Simulation summary

formula  symmetry  functional  result  lab value
half-Heusler NbIrGe  -  PBEsol  shear modulus (Hill average) 79.79 GPa; Young's modulus (Hill average) 212.2 GPa; elastic constant C11 286.9 GPa; elastic constant C12 168.3 GPa; elastic constant C44 97.36 GPa  -
CsAlH$_{4}$  #216  PET-OMAD-S (machine-learned potential)  shear modulus (Hill average) 4.91 GPa; Young's modulus (Hill average) 12.26 GPa; elastic constant C11 19.96 GPa; elastic constant C12 2.20 GPa; elastic constant C44 3.23 GPa; Poisson's ratio (Hill average) 0.248  -
Ta$_{3}$Mo$_{5}$  #5  EAM (force field)  shear modulus (Hill average) 99.54 GPa; Young's modulus (Hill average) 261.8 GPa; Poisson's ratio (Hill average) 0.315; longitudinal speed of sound in a polycrystal 5.340 km/s; transverse speed of sound in a polycrystal 2.774 km/s; elastic Debye temperature 363.7 K  -
C  #227  PET-OMAD-S (machine-learned potential)  shear modulus (Hill average) 471.1 GPa; Young's modulus (Hill average) 1031 GPa; elastic constant C11 960.4 GPa; elastic constant C12 155.8 GPa; elastic constant C44 523.4 GPa; Poisson's ratio (Hill average) 0.095  shear modulus 532.6 GPa (diamond, single crystal, GHz-ultrasonic interferometry), Young's modulus 1000 GPa (diamond, type IIa), C11 1076 GPa (diamond, single crystal, 293 K, ultrasonic), C12 124 GPa (diamond, single crystal, 298 K), C44 576 GPa (diamond, 300 K), Poisson's ratio 0.07 (diamond, 298 K)
ScIn$_{2}$Al  #123  PET-OMAD-S (machine-learned potential)  shear modulus (Hill average) 35.37 GPa; Young's modulus (Hill average) 90.61 GPa; elastic constant C11 114.8 GPa; elastic constant C12 44.19 GPa; elastic constant C13 47.53 GPa; elastic constant C33 112.6 GPa  -
Lu$_{2}$C$_{3}$N$_{6}$  #12  SevenNet-0 (machine-learned potential)  shear modulus (Hill average) 42.44 GPa; Young's modulus (Hill average) 113.3 GPa; Poisson's ratio (Hill average) 0.335; longitudinal speed of sound in a polycrystal 5.417 km/s; transverse speed of sound in a polycrystal 2.698 km/s; elastic Debye temperature 391.9 K  -
SrSiSO$_{6}$  #149  PBEsol  shear modulus (Hill average) 79.15 GPa; Young's modulus (Hill average) 200.4 GPa; elastic constant C11 343.5 GPa; elastic constant C12 110.7 GPa; elastic constant C13 59.81 GPa  -
Ir4Sb3AsTe4  Cm  MACE-MPA-0 (machine-learned potential)  shear modulus (Hill average) 65.63 GPa; Young's modulus (Hill average) 167.7 GPa; highest zone-centre vibration of the computed cell 211.5 cm⁻¹; energy of mixing from IrAsTe and IrSbTe in the Pmn21 structure 13.18 meV/atom; Poisson's ratio (Hill average) 0.278; longitudinal speed of sound in a polycrystal 4.527 km/s  -